Calculated properties

compound, space group, system, functional, remark, result, lab value
Ta7Pt, I4/mmm, -, HSE, -, minimum optical phonon frequency ω_min at the Γ point (imaginary modes negative) 98.74 1/cm, -
BrCl₄IRb₂Se, "I4mm, No. 107", ε_biax = +1.2% in the (110) plane, PBEsol+D3(BJ), -, atomic volume 29 A^3/atom, -
Br₃Cs₂CuFr₂, "Cmmm, No. 65", -, PET-MAD-S 1.6+D3(BJ) (machine-learned potential), -, G_VRH 5.63 GPa; VRH-averaged elastic modulus E 14.45 GPa; largest normal-mode wavenumber at the simulation cell's Brillouin-zone center 83.64 1/cm; mixing energy relative to Fr₄CuBr₃ and Cs₄CuBr₃ in the Cmmm structure -13.34 meV atom⁻¹; Poisson's ratio (Voigt–Reuss–Hill average) 0.282; longitudinal wave speed cL in a polycrystal 2.042 km s⁻¹, -
Bi₃Br₂IPb₆, "C2/m, No. 12", -, r²SCAN, -, E_f -0.4 eV/atom, -
Ni2Si, Fm-3m, -, GGA-PBEsol, -, atomic volume 12 A^3/atom, Ni2Si (P63/mmc): volume 10.22 Å³/atom (diffraction)
AlI₄Li, "I-4, No. 82", -, r²SCAN, -, atomic volume 41 A^3/atom, -
BiLu₂O₈P, "C2, No. 5", -, r²SCAN, doubtful, harmonic average of the effective mass of holes over crystal directions 2.169 mₑ, -
Au3NbS3Te, R3m, -, HSE, -, E_f -0.4 eV/atom, -
RhIr2Al3, P4/mmm, on the lattice of RhNi2Al3, M06-SX, -, electronic DOS in a window of about ±0.2 eV centered on the Fermi energy 0.102 states/eV per atom, -
AgBr₆Cs₂La, "Fm-3m, No. 225", -, revPBE0, -, calculated band gap Eg 5.5 eV, -
AgCdCuSe₄Si, "I-4, No. 82", -, GGA-PBEsol, doubtful: the gap is so narrow that the bands may be inverted, harmonic average of the effective mass of holes over crystal directions 0.131 mₑ, -
AgPdSn, "Amm2, No. 38", -, HISS, -, calculated band gap Eg 0.0 eV, -
AlNiPSe, "R3m, No. 160", -, HSE, doubtful: it relaxed to a cell whose proportions differ from the given one's by over 8%, minimum optical phonon frequency ω_min at the Γ point (imaginary modes negative) 61.48 1/cm, -
CaMo₂O₅, "P2₁/m, No. 11", -, LDA+U, -, calculated band gap Eg 0.0 eV, -
Be₃HgS₂Te₂, "R3m, No. 160", -, GGA-PBEsol, -, atomic volume 21 A^3/atom, -
Al2Te2ClBr, Cm, -, PET-OMAD-S+D3(BJ) (machine-learned potential), -, minimum optical phonon frequency ω_min at the Γ point (imaginary modes negative) 34.35 1/cm, -
F₆InRh, "R-3, No. 148", -, HSE, -, atomic volume 14 A^3/atom, -
CLu₃Tl, "Pm-3m, No. 221", -, PET-OMAD-S (machine-learned potential), -, K0 87 GPa, -
AlCo, "P2₁3, No. 198", -, RPA@r²SCAN, -, E_f -0.3 eV/atom, "AlCo (Pm-3m): formation enthalpy -108 kJ/mol (give or take 0.03, by calorimetry, though another measurement gave -0.694 eV)"
zincblende MgSe, "F-43m, No. 216", ε_biax = -1.6% in the (001) plane, SOGGA11, "doubtful: the cells may be in different spin or electronic states, so their differences needn't come from the stated change", calculated min. direct gap 2.971 eV, "unstrained MgSe (zincblende, F-43m): band gap 4.0 eV"
Ag₄V₃, "P6/mmm, No. 191", -, GGA-PBEsol, -, K0 148 GPa, -
AlBaO₆SrTa, "F-43m, No. 216", -, GGA-PBEsol, -, electron band mass 0.80 mₑ, -
AuCuNb₂V, "I4mm, No. 107", -, r²SCAN, -, electronic DOS in a window of about ±0.4 eV centered on the Fermi energy 0.665 states/eV per atom; mixing energy relative to Nb₂VAu₂ and Nb₂VCu₂ in the I4/mmm structure -19.75 meV atom⁻¹, -
PbSO, P21212, -, r²SCAN+rVV10, -, atomic volume 21 A^3/atom, -
ordered Ba₀.₅Sr₀.₅AgGa, "P-3m1, No. 164", -, LDA+SOC, -, calculated band gap Eg 0.0 eV, -
As₂Mg₄O, "I4/mmm, No. 139", -, GGA-PBEsol, -, C33 140.9 GPa; C44 44.34 GPa; Poisson's ratio (Voigt–Reuss–Hill average) 0.247; longitudinal wave speed cL in a polycrystal 6.178 km s⁻¹; isotropic aggregate VS 3.581 km s⁻¹; Debye characteristic temperature from elastic data 465.3 K, -
Al3PSb2, P3m1, at 4.5 GPa, GGA-PBEsol, -, relative volume variation -6.245 %, -
ordered CaCuSb₀.₂₅As₀.₇₅, "I4mm, No. 107", under 10 GPa pressure, PET-OMat-S (machine-learned potential), -, atomic volume 18 A^3/atom, -
Ge₇Si₄Sn₃, "R3m, No. 160", -, HSE, doubtful, calculated min. direct gap 0.230 eV, -
InGaPSb, Pmm2, +1% biaxial strain in the (100) plane, r²SCAN, without LO-TO splitting, top zone-centre optical mode 299 1/cm, -
CaNiZn₄, "P-6m2, No. 187", -, LDA, doubtful: it includes the strain energy of another functional's geometry, E_f -0.3 eV/atom, -
ordered In₀.₂₅Al₀.₇₅As₀.₂₅Sb₀.₇₅, "R3m, No. 160", -, optB88-vdW, doubtful: it includes the strain energy of another functional's geometry, E_f -0.2 eV/atom, -